Calculated properties

Calculations on rock-salt FNa (-3% axial strain along [110] at fixed cross-section) with r²SCAN+D4 yield a direction-averaged hole mass m_h (harmonic mean) of 2.316 m0, an energy difference ΔE with respect to the unstrained lattice of 4.205 meV/atom and a tension-positive uniaxial stress of -3.526 GPa.
With PBEsol, we obtain for CaH2 in Fm-3m, No. 225 a polycrystalline longitudinal elastic wave velocity v_l of 7.052 km s⁻¹, a polycrystalline shear wave velocity of 4.253 km s⁻¹ and a Debye temperature derived from elastic moduli of 597.1 K.
With PBE, we obtain for Al2AsP in P-4m2, No. 115 a conduction-band effective mass of 0.30 m0.
With r2SCAN, we obtain for Si3Sn in P3m1, No. 156 a density of 3.593 g/cc, an average distance from each atom to its closest neighbor of 2.421 Å, a cell parameter a of 4.024 Å, a unit-cell parameter c of 6.689 Å and an avg. NN distance at the Sn site (4 neighbors) of 2.547 Å.
Calculations on rock-salt OSr ((001) plane strained biaxially by -2%) with GLLB-SC yield a calculated minimum vertical band gap of 6.732 eV. Measurements on unstrained OSr (NaCl structure, Fm-3m) find a smallest direct gap of 5.79 eV (2 K, at X).
With PBEsol, we obtain for B1 IK (pressurized to 1 GPa) a calculated minimum vertical band gap of 4.019 eV. Measurements on IK (Fm-3m) at ambient pressure find a band gap of 6.3 eV (direct).
Calculations on zinc-blende InP (+1.2% [110] uniaxial strain) with PBEsol on HSE06 bands + SOC yield an isotropic average of the electron mobility at T = 300 K of 3798 cm2/V·s, an electron mobility parallel to the applied stress at 300 K of 3808 cm2/V·s, a mean electron mobility transverse to the applied stress at 300 K of 3793 cm2/V·s, a one-third of the trace of the hole mobility tensor at 300 K of 196.4 cm2/V·s, a longitudinal hole mobility μ_h (along the stress, T = 300 K) of 131.0 cm2/V·s and an average μ_h normal to the stress axis at 300 K of 229.1 cm2/V·s. Experimentally, unstrained InP (F-43m) has an electron mobility of 4600 cm²/(V s) (295 K) and a hole mobility of 150 cm²/(V s) (295 K).
With PET-OMAD-S (machine-learned potential), we obtain for Hf3ScN4 in Pm-3m a Hill-averaged shear modulus G_H of 168.1 GPa, a VRH Young's modulus of 409.5 GPa, a highest Γ-point phonon frequency of the simulation cell of 525.1 cm^-1, a formation energy referenced to the Fm-3m phases of HfN and ScN of -54.15 meV/atom, a Voigt-Reuss-Hill Poisson ratio ν_VRH of 0.218 and a polycrystalline longitudinal elastic wave velocity v_l of 6.307 km s⁻¹.
With r2SCAN, we obtain for L12 Al3Sc (pressurized to 2.5 GPa) (remark: without LO-TO splitting) a highest optical phonon frequency at Γ of 359 cm^-1.
Calculations on In2AlSbAs2 in I-4m2 with r2SCAN yield a conduction-band effective mass of 0.04 m0.
With LDA (VWN), we obtain for rutile O2Sn ((001) plane strained biaxially by -0.75%) a conduction-band effective mass of 0.18 m0. Experiment gives unstrained O2Sn (P42/mnm) an electron mass of 0.3 m_e (density-of-states).
With r2SCAN, we obtain for PtRu5 in R32, No. 155 a ρ_0λ along c of 5.706 10⁻¹⁶ Ω m².
Calculations on AlRu2Ti in P4/mmm, No. 123 with PET-OMat-S (machine-learned potential) yield a formation energy from the elements of -0.7 eV/atom.
With r2SCAN, we obtain for NbW in Pm-3m, No. 221 a formation energy from the elements of 0.0 eV/atom.
With PBEsol, we obtain for CsCl-type MgRh a ρ(300 K) of 5 μΩ·cm.
Calculations on wurtzite ZnS in P63mc (-0.5% uniaxial strain along [0001]) with PBEsol yield a second-order elastic constant C33 of 151.8 GPa, a second-order elastic constant C44 of 28.37 GPa, an energy difference ΔE with respect to the unstrained lattice of 0.293 meV/atom, a tension-positive uniaxial stress of -0.660 GPa, a Voigt-Reuss-Hill Poisson ratio ν_VRH of 0.317 and a polycrystalline longitudinal elastic wave velocity v_l of 5.454 km s⁻¹. In experiments on unstrained ZnS (F-43m), the longitudinal speed of sound is 5.4 km/s (from the elastic moduli and density). In experiments on unstrained ZnS (P63mc), the C33 is 140.8 GPa, the C44 is 28.6 GPa and the Poisson's ratio is 0.31 (single crystal).
With r2SCAN, we obtain for Al2AsGaP2 in I-4m2, No. 119 a direction-averaged hole mass m_h (harmonic mean) of 0.284 m0.
Calculations on MgO in Fm-3m (-1% biaxial strain in the (111) plane) with rigid-ion Morse (force field) yield an energy difference ΔE with respect to the unstrained lattice of 2.101 meV/atom and an avg. in-plane stress (+ = tension) of -3.590 GPa.
With PBE, we obtain for B1 OZn (remark: without LO-TO splitting) a highest optical phonon frequency at Γ of 210 cm^-1. In the lab, OZn (P63mc) shows a highest zone-centre phonon of 552 cm⁻¹ (the silent B1 mode, at 10 K, by inelastic neutron scattering, on a single crystal).
With r2SCAN, we obtain for face-centered cubic Au a cell volume per atom of 18 A^3/atom. Experimentally, it has a volume of 16.88 Å³/atom (293 K, diffraction).
With PBE, we obtain for LuAsO4 in I41/amd a cell volume per atom of 13 A^3/atom. In experiments on it, the volume is 12.53 Å³/atom (diffraction).
With PBEsol, we obtain for alpha-AlF3 in R-3c, No. 167 (pressurized to 5 GPa) a cell parameter a of 4.679 Å, a unit-cell parameter c of 12.56 Å, a density of 3.513 g/cc, an average distance from each atom to its closest neighbor of 1.806 Å, a minimum distance from Al to its nearest neighbors of 1.806 Å and a longest Al bond length in the first coordination shell of 1.806 Å. Measurements on AlF3 (D0_14, R-3c) at ambient pressure find a = 4.92, c = 12.48 Å. Measurements on AlF3 (trigonal, R-3c) at ambient pressure find a density of 3.1 g/cm³.
Calculations on GaIn2P3 in I-4m2, No. 119 with PET-OMAD-S (machine-learned potential) yield a cell volume per atom of 24 A^3/atom.
With PBEsol, we obtain for CaMg2Sb2 in P-3m1 (+1% biaxial strain in the (0001) plane, other dimensions held) a calculated minimum vertical band gap of 1.208 eV.